DFT results

formula & space group & method & remark & result & measured \\
\hline
KSbS2 & Fdd2 & HSE06+D3 & - & atomic volume 25.7 Å^3/atom & - \\
rhombohedral LiSmSe2 & R-3m & GGA-PBE & 4f levels left out & calculated band gap 1.39 eV & - \\
Cu3Cl4 & I-42m & r²SCAN+rVV10 & - & incompressibility 31 GPa & - \\
monoclinic ScGaB2O6 & C2/c & r²SCAN & - & net magnetic moment μ 0.00 μB per atom & - \\
orthorhombic MgCo6B6 & Cmmm & r²SCAN & - & Co d-band mismatch vs. Pd (occupied states) 0.51 eV & - \\
tetragonal Li2MgZrO4 & I-4m2 & r²SCAN & - & atomic volume 9.9 Å^3/atom & - \\
NbCoSi & Pnma & r²SCAN & - & incompressibility 235 GPa; modulus of rigidity 141 GPa; elastic modulus (E) 352 GPa & - \\
cubic YIr2In & Fm-3m & r²SCAN & - & net magnetic moment μ 0.00 μB per atom & - \\
tetragonal K2NiPdF6 & P4/mmm & r²SCAN linear response & - & energy width of the spin-wave dispersion from a linear-response (LR) calculation 358 meV; Curie-Weiss temperature from linear response -658 K; magnon velocity from linear response 73.0 km/s & - \\
rhombohedral Mn3Fe2GeO8 & R3m & r²SCAN+U & - & maximum magnetic moment on an individual atom 4.11 μ_B; saturation magnetic polarisation Js 1.12 T; magnetic energy difference ΔE = E_other − EFM (lowest-energy other order) -179 meV per magnetic atom & - \\
monoclinic K2Ga3Te4 & C2/m & r²SCAN+rVV10 & - & atomic volume 33.6 Å^3/atom & - \\
Rb3CuZrS4 & Cm & r²SCAN & - & formation energy from the elements -1.35 eV/atom & - \\
tetragonal SrTcRhSi2 & I-4m2 & GGA-PBEsol & - & net magnetic moment μ 0.00 μB per atom & - \\
monoclinic Ca2UMoO6 & P2_1/c & r²SCAN+U & - & formation energy from the elements -3.19 eV/atom & - \\
Cs3CoO3(O2) & Immm & r²SCAN+U & - & formation energy from the elements -1.06 eV/atom & - \\
rhombohedral BaPtH6 & R-3 & HSE & - & calculated band gap 3.70 eV & - \\
rhombohedral Gd4CON2 & R-3m & r²SCAN & the magnetic order is undecided & net magnetic moment μ 0.00 μB per atom & - \\
tetragonal CsCuSnAs2 & I-4m2 & r²SCAN+rVV10 & - & net magnetic moment μ 0.00 μB per atom & - \\
high-temperature cubic BaSO4 & - & r²SCAN & - & atomic volume 16.2 Å^3/atom & BaSO4 (Pnma): volume 14.45 Å³/atom (diffraction) \\
hexagonal ZrOsSi & P-62m & GGA-PBE & - & formation energy from the elements -0.84 eV/atom & - \\
tetragonal Ba(OH)Cl·2H2O & P4/nmm & r²SCAN+rVV10 & - & ρ 3.05 g/cm^3; energy relative to competing phases 41 meV per atom; cohesive energy 3.96 eV/atom & - \\
monoclinic CuBe2F6 & C2/c & r²SCAN & - & atomic volume 18.2 Å^3/atom & - \\
wurtzite-derived Zn3MoN4 & - & r²SCAN & - & ρ 5.97 g/cm^3; energy relative to competing phases -128 meV per atom; cohesive energy 4.01 eV/atom & - \\
2H-BaMnO3 & P63/mmc & r²SCAN & - & formation energy from the elements -2.62 eV/atom & - \\